Computed values

When InS (Pnnm) is measured, the density is 5.18 g/cm³. We ran PBE+D3(BJ) on InS (space group No. 194) and found that its mass density is 4.668 g/cm³, its average nearest-neighbor distance is 2.528 Å, its a is 3.869 Å, its cell parameter along the c axis is 16.12 Å and its ⟨d_NN⟩ (S site, 3-fold coordination) is 2.528 Å.
In experiments on GeO2 (P42/mnm), the electronic permittivity is 4.4 (along c) and the refractive index is 2.05 (tetragonal, rutile). When rutile GeO2 (space group P42/mnm) is calculated with GGA-PBEsol, the frequency of the lowest Γ-point optical mode (negative values denote imaginary frequencies) is 150.7 cm-1, the ⟨ε_∞⟩ is 4.401 and the isotropically averaged refractive index n(λ → ∞) is 2.098.
When SrCaHf2O6 (space group I-42m) (-3.6% biaxial strain in the (001) plane, other dimensions held) is calculated with r²SCAN (remark: doubtful), the hole conductivity effective mass (directional harmonic mean) is 0.832 m_e.
We ran r2SCAN+D3(BJ) on Pt3TeSe5 (space group P3m1) (+2.4% biaxial strain in the (0001) plane) and found that its E(ε) − E(0) is 12.70 meV atom⁻¹ and its average in-plane stress (tensile positive) is 3.932 GPa.
We ran r2SCAN+rVV10 on SnGeSeTe (space group No. 6) and found that its a is 4.726 Å, its unit-cell parameter b is 4.106 Å, its cell parameter along the c axis is 11.49 Å, its mass density is 5.928 g/cm³, its average nearest-neighbor distance is 2.673 Å and its β (conventional cell) is 90.98 deg.
In experiments on ZrSiO4 (phase not stated), the formation enthalpy is -2034.7 kJ/mol (298 K). We ran MS2 on ZrSiO4 (space group P2) (remark: doubtful: it includes the strain energy of another functional's geometry) and found that its formation energy per atom is -3.12 eV per atom.
When MoAsBr (space group No. 160) is calculated with LDA (remark: doubtful), the static dielectric constant κ is 22.9.
When CsRbGe2I6 (space group No. 6) is calculated with GGA-PBEsol, the bulk modulus K is 8 GPa.